Q: What does AK13 give for Bi₂Ba₅OTe in P4/mmm?
A: The ⟨ε∞⟩ is 7.228 and the isotropically averaged refractive index n(λ → ∞) is 2.689.

Task: estimate the AM05 result for Cs2HfCl4Br2 in C2/m.
Answer: ⟨ε∞⟩ 3.103 and isotropically averaged refractive index n(λ → ∞) 1.762

Task: estimate the r2SCAN+D3(BJ)-ATM result for HfMgSiO₅ in C2/c.
Answer: ⟨ε∞⟩ 3.101 and isotropically averaged refractive index n(λ → ∞) 1.761

Q: What does r2SCAN give for SnSi2Ge2O9 in C2?
A: The ⟨ε∞⟩ is 3.484 and the isotropically averaged refractive index n(λ → ∞) is 1.867.

Q: What does PBEsol give for InLiSe₂ in P4̄m2 (remark: doubtful)?
A: The ⟨ε∞⟩ is 6.330 and the isotropically averaged refractive index n(λ → ∞) is 2.516.
As measured, InLiSe2 (Pna21) has a refractive index of 2.2522 (single crystal, at 10000 nm, middle principal value, as-grown crystal, n_Y).

Q: What does PBEsol give for PtSrSe₆ in P1̄ (remark: doubtful)?
A: The ⟨ε∞⟩ is 13.96 and the isotropically averaged refractive index n(λ → ∞) is 3.737.

Q: What does r2SCAN+D3(BJ) give for Pt₂Rb₃KH₄ in P4̄m2 (-2.4% [100] uniaxial strain, lateral dimensions fixed)?
A: The ⟨ε∞⟩ is 3.254 and the isotropically averaged refractive index n(λ → ∞) is 1.804.

Q: What does r2SCAN+D3(BJ)-ATM give for CsAuSe2O8 in P-1?
A: The ⟨ε∞⟩ is 3.183 and the isotropically averaged refractive index n(λ → ∞) is 1.784.

Task: estimate the r2SCAN result for B₆Sb₅P in P31m (sheared by +4.5% between the [112̄0] and [0001] axes) (remark: doubtful).
Answer: ⟨ε∞⟩ 10.61 and isotropically averaged refractive index n(λ → ∞) 3.257

Task: estimate the PBEsol result for Mg₃Ca₃N₄ in C2 (remark: doubtful).
Answer: ⟨ε∞⟩ 7.096 and isotropically averaged refractive index n(λ → ∞) 2.664

Task: estimate the AK13 result for AuKCs₃I₂Cl in Pm (in the unit cell of Cs₃RbAuI₂Cl).
Answer: ⟨ε∞⟩ 2.449 and isotropically averaged refractive index n(λ → ∞) 1.565

Q: What does PBEsol give for rock salt PbTe in Fm3̄m ([111] axis strained uniaxially by +3.6%) (remark: doubtful)?
A: The ⟨ε∞⟩ is 29.82 and the isotropically averaged refractive index n(λ → ∞) is 5.461.
In experiments on unstrained PbTe (Fm-3m), the electronic permittivity is 32.8 and the refractive index is 5.48 (at 18520 nm).

Task: estimate the r2SCAN result for PbRb₂Se₂O₈ in R3̄m (in the unit cell of K₂PbSe₂O₈).
Answer: ⟨ε∞⟩ 3.192, isotropically averaged refractive index n(λ → ∞) 1.787 and ne − no -0.083

Q: What does PBEsol give for CsO in Cmce?
A: The ⟨ε∞⟩ is 3.393 and the isotropically averaged refractive index n(λ → ∞) is 1.842.

Q: What does r2SCAN give for LaLuNSeF in C2/m?
A: The ⟨ε∞⟩ is 5.389 and the isotropically averaged refractive index n(λ → ∞) is 2.321.

Q: What does LDA give for TiPbF₆ in Fm3̄m ([001] axis strained uniaxially by +3%)?
A: The ⟨ε∞⟩ is 2.483 and the isotropically averaged refractive index n(λ → ∞) is 1.576.

Task: estimate the PBEsol result for chalcopyrite GaAgS₂ in I4̄2d (-4.5% biaxial strain in (001), no Poisson relaxation) (remark: doubtful).
Answer: ⟨ε∞⟩ 7.567 and isotropically averaged refractive index n(λ → ∞) 2.751
When unstrained GaAgS2 (chalcopyrite, I-42d) is measured, the electronic permittivity is 5.7 and the refractive index is 2.32.

Q: What does PBEsol give for KRbCs₂S₂ in P4̄m2?
A: The ⟨ε∞⟩ is 3.441, the isotropically averaged refractive index n(λ → ∞) is 1.855 and the ne − no is 0.000.

Task: estimate the BLYP result for CaSO₂ in Aea2.
Answer: ⟨ε∞⟩ 4.180 and isotropically averaged refractive index n(λ → ∞) 2.044

Q: What does r2SCAN give for InLiNa₂Br₂Cl₄ in P1?
A: The ⟨ε∞⟩ is 2.728 and the isotropically averaged refractive index n(λ → ∞) is 1.652.

Task: estimate the PBEsol result for Zn4TeS3 in P63mc.
Answer: ⟨ε∞⟩ 6.811, lattice thermal conductivity (κxx + κyy + κzz)/3 at 300 K 14.25 W/(m·K), lattice thermal conductivity perpendicular to the c axis at 300 K 13.43 W/(m·K), c-axis lattice thermal conductivity at 300 K 15.89 W/(m·K), average κL at 300 K (isotopically pure) 15.32 W/(m·K) and isotropically averaged refractive index n(λ → ∞) 2.610

Task: estimate the r2SCAN result for ZnMg₃S₂Se₂ in C2.
Answer: ⟨ε∞⟩ 4.415 and isotropically averaged refractive index n(λ → ∞) 2.101

Task: estimate the PBEsol result for Cd₂BeO₃ in Imm2 (in the unit cell of BeMg₂O₃) (remark: doubtful).
Answer: ⟨ε∞⟩ 5.547 and isotropically averaged refractive index n(λ → ∞) 2.355

Q: What does r2SCAN+D3(BJ)-ATM give for GaCsSe₂-mC16 (in the unit cell of CsAlSe₂)?
A: The ⟨ε∞⟩ is 3.973 and the isotropically averaged refractive index n(λ → ∞) is 1.993.